r²SCAN+D3(BJ) predicts that triclinic CaZn2Al2Se6 (P1) has a mean electronic dielectric constant ε_∞ of 5.270 and a n_∞ (orientational average) of 2.296.
DFT (PBEsol) gives RbNaCdSe2 (I-4m2) (remark: doubtful) a mean electronic dielectric constant ε_∞ of 5.492 and a n_∞ (orientational average) of 2.344.
DFT (PBEsol) gives wurtzite-stannite Cu2CdSiS4 (+1.5% uniaxial strain parallel to [010]) (remark: doubtful) a mean electronic dielectric constant ε_∞ of 7.817 and a n_∞ (orientational average) of 2.796.
DFT (r2SCAN) predicts that orthorhombic MgAlInS4 (P222) has a mean electronic dielectric constant ε_∞ of 4.575 and a n_∞ (orientational average) of 2.139.
r²SCAN+D3(BJ)-ATM gives tetragonal BiNbO4 (I41/a) a mean electronic dielectric constant ε_∞ of 5.852, a n_∞ (orientational average) of 2.419 and a birefringence n_∥ − n_⊥ relative to the optic axis of -0.130.
DFT (PBEsol) predicts that monoclinic Li2Zn2AsP (Cm) (+2.4% strain along [100], no Poisson relaxation) (remark: doubtful) has a mean electronic dielectric constant ε_∞ of 12.82 and a n_∞ (orientational average) of 3.580.
SOGGA gives Ba5SrZrO8 (Immm) a mean electronic dielectric constant ε_∞ of 3.975 and a n_∞ (orientational average) of 1.994.
r²SCAN+D3(BJ)-ATM gives orthorhombic Sr2Mg3O5 (Immm) a mean electronic dielectric constant ε_∞ of 3.432 and a n_∞ (orientational average) of 1.853.
DFT (PBEsol) predicts that Ba2CuAgCd2S5 (Cm) (remark: doubtful) has a mean electronic dielectric constant ε_∞ of 7.395 and a n_∞ (orientational average) of 2.719.
DFT (PBEsol) gives trigonal RbPbSbCl6 (P312) a mean electronic dielectric constant ε_∞ of 3.276, a n_∞ (orientational average) of 1.810 and a birefringence n_∥ − n_⊥ relative to the optic axis of -0.207.
DFT (r2SCAN) gives ZnAl2O4 spinel (Fd-3m) a mean electronic dielectric constant ε_∞ of 3.223, a n_∞ (orientational average) of 1.795 and a birefringence n_∥ − n_⊥ relative to the optic axis of 0.000. Experiment gives ZnAl2O4 (Fd-3m) a refractive index of 1.798 (gahnite, single crystal, at 589 nm, nearly pure natural gemstone).
DFT (PBEsol) predicts that triclinic SrCu2SiS3Se (P1) ((001) biaxial strain, ε = +1.6%) has a mean electronic dielectric constant ε_∞ of 7.012 and a n_∞ (orientational average) of 2.648.
DFT (PBEsol) predicts that InGa2Al3P6 (Pmm2) (remark: doubtful) has a mean electronic dielectric constant ε_∞ of 9.479, an orientation-averaged phonon thermal conductivity at 300 K of 26.09 W/m·K, an average lattice thermal conductivity of the isotopically pure crystal at 300 K of 26.45 W/m·K and a n_∞ (orientational average) of 3.079.
DFT (LDA) predicts that tetragonal NaN3 (I4/mcm) has a mean electronic dielectric constant ε_∞ of 2.875, a n_∞ (orientational average) of 1.696 and a birefringence n_∥ − n_⊥ relative to the optic axis of -0.317. When NaN3 (R-3m) is measured, the electronic permittivity is 2.2, the refractive index is 1.38 (in the basal plane) and the size of the birefringence is 0.36 (at 589 nm).
DFT (r2SCAN) predicts that monoclinic NaLiH4O2BrI (Pm) has a mean electronic dielectric constant ε_∞ of 2.766 and a n_∞ (orientational average) of 1.663.
DFT (PBEsol) predicts that monoclinic Mg3SSeTe (Cm) has a mean electronic dielectric constant ε_∞ of 4.967 and a n_∞ (orientational average) of 2.229.
DFT (PBEsol) predicts that InAl2P2Sb (Cm) (remark: doubtful) has a mean electronic dielectric constant ε_∞ of 10.71 and a n_∞ (orientational average) of 3.273.
DFT (PBEsol) gives rock-salt MgSe (Fm-3m) a mean electronic dielectric constant ε_∞ of 6.710, a n_∞ (orientational average) of 2.590 and a birefringence n_∥ − n_⊥ relative to the optic axis of 0.000. When MgSe (Fm-3m) is measured, the electronic permittivity is 5.95 (rock-salt) and the refractive index is 2.44 (rock salt, at 589 nm).
SOGGA predicts that monoclinic HgTl2PbBr4 (C2/m) (remark: doubtful) has a mean electronic dielectric constant ε_∞ of 5.856 and a n_∞ (orientational average) of 2.420.
DFT (LDA) predicts that rhombohedral MgBiO3 (R-3) (remark: doubtful) has a mean electronic dielectric constant ε_∞ of 6.727 and a n_∞ (orientational average) of 2.594.
DFT (PBEsol) predicts that orthorhombic Rb2SICl3Br2 (Fmm2) (with the lattice vectors of Cs2SICl3Br2) has a mean electronic dielectric constant ε_∞ of 4.313 and a n_∞ (orientational average) of 2.077.
DFT (PBEsol) predicts that trigonal InGa5P6 (P31m) (remark: doubtful) has a mean electronic dielectric constant ε_∞ of 10.52, an orientation-averaged phonon thermal conductivity at 300 K of 52.78 W/m·K, a lattice thermal conductivity κ_⊥ (normal to c) at 300 K of 53.07 W/m·K, a phonon thermal conductivity along the c-axis at 300 K of 52.21 W/m·K, an average lattice thermal conductivity of the isotopically pure crystal at 300 K of 55.10 W/m·K and a n_∞ (orientational average) of 3.243.
DFT (r2SCAN) predicts that monoclinic AlGa2P2Sb (Cm) ((100) biaxial strain, ε = -2%) (remark: doubtful) has a mean electronic dielectric constant ε_∞ of 10.07 and a n_∞ (orientational average) of 3.173.
DFT (PBEsol) predicts that Al2SiSe (I-42d) (remark: doubtful) has a mean electronic dielectric constant ε_∞ of 10.58 and a n_∞ (orientational average) of 3.253.
DFT (PBEsol) predicts that tetragonal Cs2HgTe2 (I4/mmm) has a mean electronic dielectric constant ε_∞ of 3.803, an energy at which optical absorption first reaches 10 per micrometre of 2.863 eV, a R at 589 nm of 18.09 %, a n(589 nm) of 2.479, an absorption index k at 589 nm of 0.035 and a n(193 nm) of 1.331.
DFT (PBEsol) predicts that orthorhombic Na2AgI3 (Immm) has a mean electronic dielectric constant ε_∞ of 4.614 and a n_∞ (orientational average) of 2.148.
r²SCAN+D3(BJ)-ATM gives NaBeP (P4/nmm) a mean electronic dielectric constant ε_∞ of 6.657 and a n_∞ (orientational average) of 2.580.
N12 gives monoclinic Li2GaRhO4 (P2/m) a mean electronic dielectric constant ε_∞ of 4.936 and a n_∞ (orientational average) of 2.222.
DFT (r2SCAN) predicts that tetragonal SnS (I4/m) has a mean electronic dielectric constant ε_∞ of 7.434 and a n_∞ (orientational average) of 2.727. Experiment gives SnS (Pnma) an electronic permittivity of 19 (single crystal, along b, 300 K, oscillator fit to polarised far-infrared reflectivity). Experiment gives SnS (orthorhombic) a refractive index of 3.6 (single crystal, infrared, extrapolated to zero wavelength, excluding lattice and free-carrier parts, infrared reflection).
DFT (r2SCAN) gives BaSr2O3 (Cmcm) a mean electronic dielectric constant ε_∞ of 3.850 and a n_∞ (orientational average) of 1.962.
HLE16 predicts that Rb2AlH5 (P4/mmm) (on the lattice of Cs2AlH5) has a mean electronic dielectric constant ε_∞ of 2.387, a n_∞ (orientational average) of 1.545 and a birefringence n_∥ − n_⊥ relative to the optic axis of 0.128.
r²SCAN+D4 gives tetragonal AgAuZnCl4 (I-4) a mean electronic dielectric constant ε_∞ of 3.719 and a n_∞ (orientational average) of 1.928.